Computed values

| formula | symmetry | case | experiment | method | result |
|---|---|---|---|---|---|
| Ga2AsPSe6Te2 | P1, #1 | - | - | r2SCANh+SOC | theoretical energy band gap 1.1 eV |
| intermetallic Zr2Co2Ag | Immm, #71 | +0.75% biaxial strain in the (001) plane | - | PBEsol+DMFT | theoretical energy band gap 0.0 eV |
| LiThNTe | R-3m, #166 | - | - | r2SCAN+D4 | electron effective mass m* 0.50 m_e |
| cesium thallium indium chloride CsTl2InCl6 | R3, #146 | - | - | DFT-HSE06 | volumetric mass density 3.966 g cm⁻³; average nearest-neighbor distance 2.754 Å; lattice parameter along the a axis 7.909 Å; cell parameter along the c axis 20.16 Å; average Tl-site bond length (6 nearest neighbors) 3.279 Å |
| intermetallic Sc6Co3IrSn2 | I4mm, #107 | - | - | DFT-PBEsol | enthalpy of mixing ΔH_mix from the P4/mmm end members Sc3Ir2Sn and Sc3Co2Sn -2.694 meV per atom; Poisson's ratio (Hill) 0.305; longitudinal sound speed in the polycrystalline material 4.752 km s⁻¹; polycrystalline shear wave velocity 2.517 km s⁻¹; Debye temperature (elastic) 323.1 K |
| Zr4IrCu | Cmmm | - | - | DFT (LDA) | theoretical energy band gap 0.0 eV |
| Sb2Se3 | P2_1/m, #11 | - | Sb2Se3 (Pnma): volume 27.09 Å³/atom (diffraction) | DFT (LDA) | cell volume per atom 28 Å³ per atom |
| KTlCu2Br2Cl2 | C2, #5 | - | - | DFT-PBEsol | cell volume per atom 28 Å³ per atom |